First-principles data

| crystal | symmetry | system | functional | remark | result | experiment |
|---|---|---|---|---|---|---|
| Ta2W | Fmmm, No. 69 | [100] axis strained uniaxially by +1.5% | EAM (force field) | - | ΔE vs. the undeformed cell 2.188 meV/atom; applied uniaxial stress (σ > 0 for tension) 2.722 GPa | - |
| sodium zinc fluoride (NaZnF3) | Pnma, No. 62 | (001) plane strained biaxially by +3% | r2SCAN | - | distance from Na to its farthest first-shell neighbor 2.790 angstrom; out-of-plane strain normal to (001) -3.035 % | - |
| Ge4Si | Imma | -3% biaxial strain in the (010) plane | PBEsol | - | unit cell dimension a 4.049 angstrom; b-axis lattice constant 3.860 angstrom; unit cell dimension c 27.14 angstrom; ρ_calc 4.990 g/cm^3; average distance from each atom to its closest neighbor 2.383 angstrom; minimum first-shell coordination distance d_min of Ge 2.360 angstrom | - |
| In6NSb5 | P-4m2, No. 115 | - | PET-OMat-S (machine-learned potential) | - | ΔHf 0.06 eV per atom | - |
| MoSSe | P63mc | +0.8% uniaxial strain along [1-100] | LDA | without LO-TO splitting | highest Γ-point phonon frequency 446 cm-1 | MoSSe (Janus 2H-type monolayer, P3m1): highest zone-centre phonon 444 cm⁻¹ (monolayer, 10 K, Raman) |
| Pt3Cd | Pm-3m | - | PBE | - | ΔHf -0.16 eV per atom | - |
| rutile TiO2 | P42/mnm | -1.2% biaxial strain in the (100) plane | PBEsol | - | static k value 247.1 | unstrained TiO2 (rutile, P42/mnm): static permittivity 114 |
| B3 titanium carbide | - | - | PBE | without LO-TO splitting | highest Γ-point phonon frequency 542 cm-1 | - |